B19 TiPd (space group Pmma), -0.5% uniaxial strain along [001] by r2SCAN -> lattice parameter a 4.572 Å, cell parameter along the b axis 2.780 Å, c lattice constant 4.850 Å, ρ_calc 8.312 g/cm3, mean NN distance 2.726 Å, min. Ti–1NN distance 2.726 Å [experiment: TiPd (Pmma): a = 4.55 Å (powder, X-ray diffraction, on the paper's own axes)]
copper chromium oxide CuCrO4 (space group No. 63) by HLE17 (remark: doubtful: this method may have relaxed the cell to another structure than the given one) -> calculated VBM–CBM gap 0.00 eV
magnesium cadmium zinc oxide Mg3CdZn3O7 (space group No. 160), -2.4% biaxial strain in the (0001) plane by MACE-MPA-0 (machine-learned potential) -> strain energy per atom 10.13 meV per atom, average of the two in-plane principal stresses (tension taken as positive) -5.403 GPa
Pu3Ga (space group P4mm) by rMS-RPBEl -> magnetic moment per atom 0.00 μ_B/atom
Zn4HgSeTe4 (space group P1), +0.8% biaxial strain in the (001) plane by r2SCAN0 -> calculated VBM–CBM gap 2.41 eV
CsCrTe2 (space group R3m) by MACE-MPA-0 (machine-learned potential) -> mean atomic volume 33.6 Å3/atom
Nb-Pt-Sn compound NbPt6Sn (space group No. 123) by r2SCAN -> elastic stiffness coefficient c33 315.0 GPa, elastic stiffness coefficient c44 60.42 GPa, Hill-averaged Poisson ratio 0.361, longitudinal acoustic velocity (polycrystalline average) 4.290 km s⁻¹, polycrystalline transverse sound velocity 2.000 km s⁻¹, θD from the mean sound velocity 265.8 K
C14H18Cu2Cl4N2 (space group No. 12) by rVV10 -> wavenumber of the lowest-lying optical phonon at the Brillouin zone centre (negative if imaginary) -254.9 cm-1
D022 Pt3V (space group No. 139), -0.75% biaxial strain in the (100) plane by r2SCAN -> electronic density of states near the Fermi level (within about 0.2 eV) 0.767 states/eV per atom, avg. Fermi velocity vF 3.927 10⁵ m/s, spin polarization around the Fermi energy 43.76 %, maximum site-projected spin moment 1.275 μB, strain energy per atom 1.911 meV per atom, average of the two in-plane principal stresses (tension taken as positive) -2.679 GPa [experiment: unstrained Pt3V (phase not stated): ordered moment = 1 μB (for V, 1.7 K, atomically ordered)]
Co-Al-Pb compound Co5Al4Pb (space group No. 123) by PET-OMat-S (machine-learned potential) -> elastic stiffness coefficient c11 223.1 GPa, elastic stiffness coefficient c12 108.5 GPa, elastic stiffness coefficient c13 86.95 GPa, elastic stiffness coefficient c33 224.4 GPa, elastic stiffness coefficient c44 -93.50 GPa
zinc tungsten oxide ZnWO4 (space group No. 5) by DD-r2SCANH -> calculated VBM–CBM gap 2.90 eV
Pd-Ni-In compound Pd2NiIn (space group No. 123) by r2SCAN -> ρ_calc 10.70 g/cm3, mean NN distance 2.744 Å, lattice parameter a 3.992 Å, c lattice constant 3.765 Å, avg. NN distance at the Ni site (12 neighbors) 2.770 Å